Pd-Au-Cu-Sn compound Pd2AuCuSn4, (10-10) film, thickness of about 11 Å, with substitution of the outermost Sn by In / HSE06 / calculated band gap 0.00 eV
Mg-La compound Mg8La, (110) film, slab thickness ca. 14 Å, Miller indices {100} referred to the underlying cubic lattice / HSE06 / calculated band gap 0.00 eV
Rb5AgAs2 in R-3m / MS1 / calculated band gap 1.01 eV
calcium silver zinc fluoride CaAg2ZnF8 in C2/m, No. 12 / HSE06 / calculated band gap 0.00 eV
post-perovskite magnesium metagermanate(110) surface, slab thickness = 10.8 Å / LDA / calculated band gap 2.10 eV [lab value: bulk MgGeO3 (Pbca): optical gap = 5.68 eV (polycrystal, 295 K, diffuse reflectance)]
GeSbSe in C2/m, No. 12 / HSEsol / calculated band gap 0.57 eV
KMnTe2 in I-4m2, (100) surface, 6.4 Å film / HSE06 / calculated band gap 0.00 eV
ordered In0.5Al0.5As0.5Sb0.5(100) surface in Pmn21, No. 31, slab thickness = 10.8 Å / HSE12 / calculated band gap 1.91 eV
Sc-Pd-Ga compound ScPdGa in Pnma, No. 62, (001) face, slab thickness = 11.2 Å / r2SCAN / calculated band gap 0.00 eV
BaEuH2Cl2 in Imma / PBEsol / calculated band gap 0.24 eV
lanthanum cobalt germanide LaCoGe3 in I4mm, No. 107, (100) face, slab thickness = 8.6 Å / r2SCAN+rVV10 / calculated band gap 0.00 eV [lab value: bulk LaCoGe3 (I4mm): band gap = 0 eV (a metal, no gap)]
Sc4CoCu3 in P4/mmm / PBEsol / calculated band gap 0.00 eV
AlOCl (aluminium oxychloride) in Pca21, No. 29, sheet, 1-layer / HSE12s / calculated band gap 6.04 eV
Pd-Ag compound Pd7Ag6 in R-3m, No. 166, (10-11) face, slab thickness = 13.3 Å / HSE06 / calculated band gap 0.00 eV
barium palladium germanide BaPdGe3 in I4mm, No. 107, (100) face, slab thickness = 6.8 Å / HSE06 / calculated band gap 0.00 eV
Co-Pt-Ni compound Co3PtNi2 in C2/m, No. 12, (100) face, slab thickness = 11.4 Å / HSE06 / calculated band gap 0.00 eV
ordered Cd0.25Hg0.75As2 in C222, No. 21 / r2SCAN+D4 / calculated band gap 0.00 eV
ordered In0.2Al0.8P0.2Sb0.8(100) surface in I-4, No. 82, slab thickness = 14.4 Å / HSE12 / calculated band gap 1.14 eV
Sc2S3 (scandium(III) sulfide) in C2/c, No. 15, (010) face, slab thickness = 10.8 Å / HSE06 / calculated band gap 2.70 eV [lab value: bulk Sc2S3 (Fddd): band gap = 2.53 eV (powder, diffuse reflection spectroscopy)]
ordered Na0.5Li1.5CO3 in P-3m1, No. 164 / GW (G₀W₀@HSE06) / calculated band gap 6.42 eV
Au-Cu-In compound Au6CuIn2 in P42/mnm, No. 136, (001) face, slab thickness = 8.0 Å / HSE06 / calculated band gap 0.00 eV
ordered Cd0.5Zn0.5S(110) surface in Pmn21, No. 31, slab thickness = 10.2 Å / HSE06 / calculated band gap 2.83 eV
ordered SrSnSe0.5S1.5 in Cm, No. 8 / PBEsol (remark: doubtful: the gap is so narrow that the bands may be crossed or inverted) / calculated band gap 0.08 eV
gold tin antimonide Au3SnSb2 in I4/mmm, No. 139, (100) face, slab thickness = 4.0 Å / HISS / calculated band gap 0.00 eV
MoNi2Cu in P4/mmm, (110) surface, 3.7 Å film / PBEsol / calculated band gap 0.00 eV
V-Ru-Fe compound V5Ru2Fe in I4/mmm, No. 139, (100) face, slab thickness = 4.1 Å / HISS / calculated band gap 0.00 eV
titanium molybdenum carbide Ti4MoC4 in I4/m, No. 87, (100) face, slab thickness = 10.1 Å / r2SCAN+SOC / calculated band gap 0.00 eV
Cu4Hg2PbGeS6Se2 in Cm, No. 8 / N12 / calculated band gap 0.00 eV
Y12SiGeTe6Se4 in C2/m / LDA / calculated band gap 0.00 eV
Mg-La-Zn-In compound MgLaZn2In in I-4m2, No. 119 / HSE06 / calculated band gap 0.00 eV
ZrRh3Ge2 in P63/mmc, (10-10) surface, 3.7 Å film / HSE06 / calculated band gap 0.00 eV
InAl2NAs2, (11-20) film, about 8 Å thick, orientation given in the ordered crystal's axes, with antimony in place of the outermost arsenic / HISS / calculated band gap 2.01 eV